Calculated properties

crystal, symmetry, functional, result, experiment
PbSiO3, P2/c, BEEF-vdW, V/N 16 A^3/atom, volume 14.93 Å³/atom (diffraction)
ScNi, Pm3̄m, r2SCAN+rVV10, length of lattice vector a 3.136 Å, a = 3.171 Å (CsCl type)
monoclinic WO2, P21/c, r2SCANh, net spin moment 0.0 Bohr magnetons per atom, -
URu₂Si₂, I4/mmm, LAK, V/N 17 A^3/atom, volume 16.32 Å³/atom (diffraction)
Heusler Ni₂ZrSn, -, HSEsol, E_f -0.6 eV atom⁻¹, -
Th₃N₄, R3̄m, vdW-DF-cx, E_f -1.7 eV atom⁻¹, "formation enthalpy -1315 kJ/mol (298.15 K, National Bureau of Standards evaluation of thermochemical measurements)"
Dy-211 (BaDy₂CuO₅), -, r2SCAN+U, V/N 14 A^3/atom, volume 13.73 Å³/atom (diffraction)
C15 LuAl₂, -, BLYP, length of lattice vector a 7.823 Å, a = 7.742 Å (powder XRD)